DFT results

rhombohedral GaAlO₃ in R-3, rhombohedral by PBE → calculated widest gap near the Fermi level 4.064 eV, calculated gap between filled and empty levels 4.064 eV [experiment: GaAlO3 (alloy, R-3c): band gap 6.45 eV (film, XPS energy-loss onset)]
trigonal InAl₅As₆ in P3m1, trigonal by HSE06@PBE → calculated widest gap near the Fermi level 1.612 eV, calculated gap between filled and empty levels 1.612 eV